PET-OMAD-S (machine-learned potential) gives Sc2Al3InN6 (space group P1, No. 1) a Voigt–Reuss–Hill shear modulus of 65.25 GPa, a modulus of elasticity (Hill average) of 172.9 GPa, a Poisson's ratio (Hill) of 0.325, a longitudinal wave speed c_L in a polycrystal of 7.804 km/s, a transverse sound velocity v_t of the polycrystalline aggregate of 3.977 km/s and a θ_D from elastic constants of 573.2 K. PET-OMAD-S (machine-learned potential) predicts that In2GaBAs4 (space group I-42m, No. 121) has a Voigt–Reuss–Hill shear modulus of 33.98 GPa, a modulus of elasticity (Hill average) of 87.33 GPa, an elastic stiffness constant C11 of 96.60 GPa, an elastic stiffness constant C12 of 53.66 GPa, an elastic stiffness constant C13 of 51.08 GPa and an elastic stiffness constant C33 of 104.2 GPa. MACE-MPA-0 (machine-learned potential) gives TaMnIr6 (space group P4/mmm, No. 123) a Voigt–Reuss–Hill shear modulus of 195.7 GPa, a modulus of elasticity (Hill average) of 490.6 GPa, an elastic stiffness constant C11 of 626.4 GPa, an elastic stiffness constant C12 of 150.7 GPa, an elastic stiffness constant C13 of 226.3 GPa and an elastic stiffness constant C33 of 521.7 GPa. DFT (LDA) gives PbTaNO2 (space group P4/mmm, No. 123) (lattice fixed to that of BaTaNO2) a Voigt–Reuss–Hill shear modulus of 107.0 GPa, a modulus of elasticity (Hill average) of 271.0 GPa, an elastic stiffness constant C11 of 347.7 GPa, an elastic stiffness constant C12 of 98.30 GPa and an elastic stiffness constant C13 of 108.1 GPa. MACE-MPA-0 (machine-learned potential) predicts that Sc3CoGa3Ge2 (space group P-62m, No. 189) has a Voigt–Reuss–Hill shear modulus of 53.32 GPa, a modulus of elasticity (Hill average) of 135.7 GPa, an elastic stiffness constant C11 of 149.9 GPa, an elastic stiffness constant C12 of 68.35 GPa, an elastic stiffness constant C13 of 72.02 GPa and an elastic stiffness constant C33 of 169.8 GPa. MACE-MPA-0 (machine-learned potential) gives YGeSi (space group Cmcm) a Voigt–Reuss–Hill shear modulus of 45.89 GPa, a modulus of elasticity (Hill average) of 113.5 GPa, a Poisson's ratio (Hill) of 0.237, a longitudinal wave speed c_L in a polycrystal of 5.145 km/s, a transverse sound velocity v_t of the polycrystalline aggregate of 3.019 km/s and a θ_D from elastic constants of 362.0 K. PET-OMat-S (machine-learned potential) predicts that Fe2VCSn (space group P4/mmm, No. 123) (remark: not the ground state) has a Voigt–Reuss–Hill shear modulus of 69.16 GPa, a modulus of elasticity (Hill average) of 174.8 GPa, an elastic stiffness constant C11 of 259.1 GPa, an elastic stiffness constant C12 of 61.73 GPa, an elastic stiffness constant C13 of 53.74 GPa and an elastic stiffness constant C33 of 252.2 GPa. MACE-MPA-0 (machine-learned potential) gives CoPdSi2 (space group P4mm, No. 99) a Voigt–Reuss–Hill shear modulus of 42.71 GPa, a modulus of elasticity (Hill average) of 117.3 GPa, an elastic stiffness constant C11 of 175.1 GPa, an elastic stiffness constant C12 of 163.2 GPa, an elastic stiffness constant C13 of 112.8 GPa and an elastic stiffness constant C33 of 262.7 GPa. PET-OMat-S (machine-learned potential) predicts that MnGaAl3 (space group Imma, No. 74) has a Voigt–Reuss–Hill shear modulus of 62.50 GPa, a modulus of elasticity (Hill average) of 151.2 GPa, a Poisson's ratio (Hill) of 0.209, a longitudinal wave speed c_L in a polycrystal of 6.240 km/s, a transverse sound velocity v_t of the polycrystalline aggregate of 3.783 km/s and a θ_D from elastic constants of 497.7 K. SevenNet-0+D3(BJ) (machine-learned potential) predicts that Ba5Bi4 (space group Cmce) has a Voigt–Reuss–Hill shear modulus of 7.62 GPa, a modulus of elasticity (Hill average) of 20.71 GPa, a Poisson's ratio (Hill) of 0.359, a longitudinal wave speed c_L in a polycrystal of 2.294 km/s, a transverse sound velocity v_t of the polycrystalline aggregate of 1.076 km/s and a θ_D from elastic constants of 103.2 K. DFT-PBEsol predicts that NaGaP (space group C2/m) has a Voigt–Reuss–Hill shear modulus of 19.33 GPa, a modulus of elasticity (Hill average) of 50.25 GPa, a Poisson's ratio (Hill) of 0.300, a longitudinal wave speed c_L in a polycrystal of 4.568 km/s and a transverse sound velocity v_t of the polycrystalline aggregate of 2.443 km/s. MACE-MPA-0 (machine-learned potential) gives Ti3Cu2Ga3 (space group P-62m) a Voigt–Reuss–Hill shear modulus of 52.06 GPa, a modulus of elasticity (Hill average) of 135.2 GPa, an elastic stiffness constant C11 of 168.9 GPa, an elastic stiffness constant C12 of 74.95 GPa, an elastic stiffness constant C13 of 92.72 GPa and an elastic stiffness constant C33 of 148.6 GPa. SevenNet-l3i5 (machine-learned potential) predicts that BaAuAg (space group C2/m, No. 12) has a Voigt–Reuss–Hill shear modulus of 14.59 GPa, a modulus of elasticity (Hill average) of 39.05 GPa, a Poisson's ratio (Hill) of 0.338, a longitudinal wave speed c_L in a polycrystal of 2.702 km/s, a transverse sound velocity v_t of the polycrystalline aggregate of 1.337 km/s and a θ_D from elastic constants of 143.8 K. PET-OMat-S (machine-learned potential) predicts that Zr3Pt4As4 (space group I-42m, No. 121) has a Voigt–Reuss–Hill shear modulus of 33.89 GPa, a modulus of elasticity (Hill average) of 91.92 GPa, an elastic stiffness constant C11 of 143.0 GPa, an elastic stiffness constant C12 of 97.35 GPa, an elastic stiffness constant C13 of 87.08 GPa and an elastic stiffness constant C33 of 132.7 GPa. PET-MAD-S 1.6 (machine-learned potential) predicts that Na2TlInCl4 (space group Imma, No. 74) has a Voigt–Reuss–Hill shear modulus of 10.75 GPa, a modulus of elasticity (Hill average) of 27.98 GPa, a Poisson's ratio (Hill) of 0.301, a longitudinal wave speed c_L in a polycrystal of 3.133 km/s, a transverse sound velocity v_t of the polycrystalline aggregate of 1.671 km/s and a θ_D from elastic constants of 184.5 K. PET-OMat-S (machine-learned potential) gives Fe3PtNi12 (space group P4/mmm, No. 123) a Voigt–Reuss–Hill shear modulus of 91.93 GPa, a modulus of elasticity (Hill average) of 236.1 GPa, an elastic stiffness constant C11 of 256.8 GPa, an elastic stiffness constant C12 of 144.7 GPa, an elastic stiffness constant C13 of 144.9 GPa and an elastic stiffness constant C33 of 257.3 GPa. SevenNet-0 (machine-learned potential) predicts that Cd5ZnSSe5 (space group P3m1, No. 156) has a Voigt–Reuss–Hill shear modulus of 12.95 GPa, a modulus of elasticity (Hill average) of 35.51 GPa, an elastic stiffness constant C11 of 61.82 GPa, an elastic stiffness constant C12 of 39.15 GPa, an elastic stiffness constant C13 of 33.29 GPa and an elastic stiffness constant C33 of 77.61 GPa. rev-vdW-DF2 gives LiO2Br (space group Cmcm, No. 63) a Voigt–Reuss–Hill shear modulus of 18.18 GPa, a modulus of elasticity (Hill average) of 45.74 GPa and a Poisson's ratio (Hill) of 0.258. MACE-MPA-0 (machine-learned potential) gives Ta3Co4Cu (space group Pmmm) a Voigt–Reuss–Hill shear modulus of 61.59 GPa, a modulus of elasticity (Hill average) of 168.2 GPa, a Poisson's ratio (Hill) of 0.366, a longitudinal wave speed c_L in a polycrystal of 4.705 km/s, a transverse sound velocity v_t of the polycrystalline aggregate of 2.166 km/s and a θ_D from elastic constants of 306.5 K. MACE-MPA-0 (machine-learned potential) gives CdPb4S5 (space group I4/mmm, No. 139) a Voigt–Reuss–Hill shear modulus of 20.38 GPa, a modulus of elasticity (Hill average) of 52.26 GPa, an elastic stiffness constant C11 of 71.47 GPa, an elastic stiffness constant C12 of 39.38 GPa, an elastic stiffness constant C13 of 12.63 GPa and an elastic stiffness constant C33 of 87.92 GPa. MACE-MPA-0 (machine-learned potential) predicts that InGa4Al2Sb7 (space group R3m, No. 160) has a Voigt–Reuss–Hill shear modulus of 23.76 GPa, a modulus of elasticity (Hill average) of 61.21 GPa, an elastic stiffness constant C11 of 85.75 GPa, an elastic stiffness constant C12 of 31.81 GPa, an elastic stiffness constant C13 of 26.28 GPa and an elastic stiffness constant C33 of 93.12 GPa. DFT-PBEsol gives ordered Zn0.4Cd0.6S0.6Te0.4 (space group R3m, No. 160) a Voigt–Reuss–Hill shear modulus of 18.69 GPa, a modulus of elasticity (Hill average) of 50.31 GPa, an elastic stiffness constant C11 of 81.89 GPa, an elastic stiffness constant C12 of 40.19 GPa, an elastic stiffness constant C13 of 37.41 GPa and an elastic stiffness constant C33 of 98.48 GPa. MACE-MPA-0 (machine-learned potential) gives Mn2PtPdNi4 (space group Pmm2, No. 25) a Voigt–Reuss–Hill shear modulus of 87.50 GPa, a modulus of elasticity (Hill average) of 226.5 GPa, a Poisson's ratio (Hill) of 0.294, a longitudinal wave speed c_L in a polycrystal of 5.354 km/s, a transverse sound velocity v_t of the polycrystalline aggregate of 2.890 km/s and a θ_D from elastic constants of 410.6 K. MACE-MPA-0+D3(BJ) (machine-learned potential) gives NaSeO4 (space group P-1) a Voigt–Reuss–Hill shear modulus of 16.18 GPa, a modulus of elasticity (Hill average) of 41.85 GPa, a Poisson's ratio (Hill) of 0.293, a longitudinal wave speed c_L in a polycrystal of 4.166 km/s, a transverse sound velocity v_t of the polycrystalline aggregate of 2.253 km/s and a θ_D from elastic constants of 307.6 K. PET-MAD-S 1.6 (machine-learned potential) predicts that zinc-blende HgSe (space group F-43m) has a Voigt–Reuss–Hill shear modulus of 12.62 GPa, a modulus of elasticity (Hill average) of 34.69 GPa, an elastic stiffness constant C11 of 54.32 GPa, an elastic stiffness constant C12 of 41.78 GPa, an elastic stiffness constant C44 of 20.10 GPa and a Poisson's ratio (Hill) of 0.374. When HgSe (F-43m) is measured, the shear modulus is 14.8 GPa (isotropic average of measured elastic constants), the C11 is 69 GPa (0 K, 10 MHz ultrasonic pulse-echo), the C12 is 51.05 GPa (0 K, 10 MHz ultrasonic pulse-echo), the C44 is 22 GPa (cubic) and the Poisson's ratio is 0.361 (isotropic average of measured elastic constants). PET-OMat-S (machine-learned potential) predicts that Na2LuScTe4 (space group P2/m, No. 10) has a Voigt–Reuss–Hill shear modulus of 18.04 GPa, a modulus of elasticity (Hill average) of 45.41 GPa, a Poisson's ratio (Hill) of 0.259, a longitudinal wave speed c_L in a polycrystal of 3.229 km/s, a transverse sound velocity v_t of the polycrystalline aggregate of 1.843 km/s and a θ_D from elastic constants of 195.5 K. MACE-MPA-0 (machine-learned potential) predicts that Ru2PtMn (space group Pmmm) has a Voigt–Reuss–Hill shear modulus of 125.2 GPa, a modulus of elasticity (Hill average) of 321.4 GPa, a highest zone-center phonon frequency of the computed cell of 199.3 cm^-1, a Poisson's ratio (Hill) of 0.284, a longitudinal wave speed c_L in a polycrystal of 5.568 km/s and a transverse sound velocity v_t of the polycrystalline aggregate of 3.060 km/s. PET-OMat-S (machine-learned potential) predicts that ordered OsAsTe0.5Se0.5 (space group P-1, No. 2) has a Voigt–Reuss–Hill shear modulus of 83.00 GPa, a modulus of elasticity (Hill average) of 205.5 GPa, a Poisson's ratio (Hill) of 0.238, a longitudinal wave speed c_L in a polycrystal of 4.809 km/s, a transverse sound velocity v_t of the polycrystalline aggregate of 2.820 km/s and a θ_D from elastic constants of 345.6 K. MACE-MPA-0 (machine-learned potential) predicts that Cs3CuGe4 (space group Pmmn, No. 59) has a Voigt–Reuss–Hill shear modulus of 8.23 GPa, a modulus of elasticity (Hill average) of 21.37 GPa, a Poisson's ratio (Hill) of 0.299, a longitudinal wave speed c_L in a polycrystal of 2.588 km/s, a transverse sound velocity v_t of the polycrystalline aggregate of 1.386 km/s and a θ_D from elastic constants of 138.9 K. DFT-PBEsol gives PbO (space group Fm-3m) a Voigt–Reuss–Hill shear modulus of 38.71 GPa, a modulus of elasticity (Hill average) of 102.4 GPa, an elastic stiffness constant C11 of 175.9 GPa, an elastic stiffness constant C12 of 56.26 GPa, an elastic stiffness constant C44 of 28.71 GPa and a Poisson's ratio (Hill) of 0.323. PET-OMat-S (machine-learned potential) predicts that TiRhCoPb (space group R3m, No. 160) has a Voigt–Reuss–Hill shear modulus of 39.07 GPa, a modulus of elasticity (Hill average) of 107.6 GPa, an elastic stiffness constant C11 of 205.8 GPa, an elastic stiffness constant C12 of 120.0 GPa, an elastic stiffness constant C13 of 111.0 GPa and an elastic stiffness constant C33 of 213.6 GPa. MACE-MPA-0 (machine-learned potential) predicts that MgAlInHfO6 (space group R3, No. 146) has a Voigt–Reuss–Hill shear modulus of 79.13 GPa, a modulus of elasticity (Hill average) of 205.2 GPa, an elastic stiffness constant C11 of 303.7 GPa, an elastic stiffness constant C12 of 130.3 GPa, an elastic stiffness constant C13 of 96.97 GPa and an elastic stiffness constant C33 of 264.6 GPa.